Computed values

RhPt2Ni2Al5 (P4/mmm), (1 1 0)-oriented surface, film 4.2 angstroms in thickness by HSE → calculated band gap Eg 0.00 eV
Pd3Bi (Pmma) by r²SCAN → unit cell dimension a 9.472 Å, lattice parameter b 5.797 Å, c 5.031 Å; vs observed: a = 9.393, b = 5.752, c = 4.954 Å (cell quoted from ICSD entry 58839, on the paper's own axes)
stannite Cu2HgSnTe4, Mn_Hg, 1 in every 4 substituted by r²SCAN (remark: doubtful: the moment doesn't fit the electron count, so bands are partly filled on this k-mesh) → total spin moment per cell 4.5 Bohr magnetons, maximum local spin moment 4.468 Bohr magnetons
Zr4VC2N3 (Imm2) by HSE → density of states within about 0.4 eV of the Fermi energy 0.316 states/eV per atom